Computed values

Crystal  Symmetry  Case  measured  Theory  Remark  Result
Pt3Co  Cmmm  -  Pt3Co (L1_2 ordered, Pm-3m): ordered moment = 1.64 μB (for Co, bulk, chemically ordered, polarized neutron scattering)  LDA  -  near-Fermi-level density of states (DOS, window half-width ≈ 0.2 eV) 1.287 states/eV per atom; mean Fermi velocity ⟨v_F⟩ 3.421 10⁵ m/s; spin polarisation in the vicinity of the Fermi level -45.31 %; isotropic shear modulus μ (Hill approximation) 115.4 GPa; modulus of elasticity (Hill average) 305.5 GPa; highest spin moment of any atom 1.943 Bohr magnetons
CsSrCO3F  P-6m2  -3% biaxial strain in the (11-20) plane  -  TASK  -  m_e* 1.39 mₑ
wolframite-type VInO4  P2/c  +2% biaxial strain in the (100) plane, other dimensions held  -  HLE17  -  computed minimum direct band gap 1.571 eV
Ga4AuAgLa2  Amm2  -  -  r²SCAN  -  near-Fermi-level density of states (DOS, window half-width ≈ 0.2 eV) 0.360 states/eV per atom
C13H12Cl2N2OZn  P-1  -  -  PBEsol+D3(BJ)  doubtful  m_e* 6.55 mₑ
Ca2Cs4Cl4IBr3  Amm2  -0.5% uniaxial strain along [010]  -  r²SCAN  -  ΔE vs. the undeformed cell 0.130 meV/atom; uniaxial tensile stress (negative in compression) -0.157 GPa
Al2Zn3S5Se  R3  -  -  SCAN  -  computed minimum direct band gap 2.848 eV
Cd3Ir4Fe  P4/mmm  -  -  HSE06  -  ΔE_f 0.1 eV atom⁻¹
CaAt2  P-3m1  +2% biaxial strain in the (0001) plane  -  r2SCAN+rVV10  -  average volume per atom 44 Å³ per atom
V3Se  I-42m  +4.5% uniaxial strain along [001], other dimensions held  -  HSE06  -  computed band-gap energy 0.0 eV
PtZr2SiGe  I4/m  -  -  r2SCAN+SOC  -  average volume per atom 17 Å³ per atom
Bi5InEu2  I4/mmm  -  -  HSE06  not the ground state  net magnetization 1.7 Bohr magnetons per atom
FeSn4  P4/mcc  -  -  r²SCAN  doubtful  ΔE_f 0.2 eV atom⁻¹
wurtzite GaAs  P63mc  -  GaAs (F-43m): volume = 22.59 Å³/atom (diffraction)  r2SCAN+D4  -  average volume per atom 22 Å³ per atom
Li2CsBr3  P-4m2  -  -  r2SCAN-L  -  average volume per atom 29 Å³ per atom
ordered In0.6Al0.4P  C2/m  -  -  r²SCAN  -  minimum first-shell distance around Al 2.524 Å; maximum first-shell Al–neighbour separation r_max 2.627 Å